First-principles data

Formula & Symmetry & Case & measured & Theory & Remark & Volume [Å³/atom] \\
\hline
NaFeSe2 & I-4m2 & - & - & MACE-MPA-0 (machine-learned potential) & not the ground state & 22.6 \\
Ta2VAlN2 & P4/nmm & - & - & HSE03 & - & 11.8 \\
wolframite-type ScTaO4 & P2/c & uniaxial strain ε = -2% along [010] & - & PET-OMat-S (machine-learned potential) & - & 11.9 \\
AuLi & I4_1/amd & - & - & HSE06 & - & 15.6 \\
ZrNbW2Ge2 & P4mm & - & - & LDA & - & 16.4 \\
AlSCl & P2_1/m & - & - & PET-OMat-S+D3(BJ) (machine-learned potential) & - & 24.0 \\
Mg3Sr3As4P2 & P-62m & - & - & HISS & - & 24.8 \\
In2SbGaAlAs5 & Cm & - & - & MACE-MPA-0 (machine-learned potential) & - & 28.0 \\
PoSe2 & C2/m & - & - & PET-MAD-S 1.6+D3(BJ) (machine-learned potential) & - & 29.2 \\
Mg2CdZnSe3S & Cm & - & - & vdW-DF3-opt1 & - & 24.9 \\
beta-GaN & - & -1.6% biaxial strain parallel to (001) & unstrained GaN (P63mc): volume = 11.52 Å³/atom (diffraction) & CHGNet 0.3.0 (machine-learned potential) & - & 11.6 \\
CsKAs2O4 & C2 & - & - & LDA & - & 18.8 \\
cubic CaZrF6 & Fm-3m & - & - & vdW-DF-cx & - & 19.6 \\
BrF5 & Cmc2_1 & - & - & r2SCAN+D3(BJ)-ATM & - & 14.9 \\
ordered Hf2.5Ti0.5In & C222 & - & - & r2SCAN & - & 21.2 \\
MnSnF6 & P-1 & - & MnSnF6 (R-3): volume = 14.93 Å³/atom (diffraction) & r2SCAN & - & 14.5 \\
Cu4Zr2Se3S3 & Cm & - & - & WC & - & 19.4 \\
Ti4WCo3 & P4/mmm & - & - & PET-OMat-S (machine-learned potential) & - & 13.9 \\
NaVNiAs2 & I-4m2 & - & - & r2SCAN & - & 18.6 \\
LaLuSi2O7 & C2 & - & - & MACE-MPA-0 (machine-learned potential) & - & 13.6 \\
ZnSc2ZrN4 & I-4 & - & - & r2SCAN+D3(BJ) & - & 13.9 \\
GdYBi & I4/mmm & - & - & HSE06 & - & 29.9 \\
Li2CuBiS4 & I-42m & - & - & PBEsol & - & 21.0 \\
TaSe2 & R-3m & uniaxial strain ε = -1.5% along [11-20] & unstrained TaSe2 (P63/mmc): volume = 21.75 Å³/atom (diffraction) & HSE06+D3(BJ) & - & 20.5 \\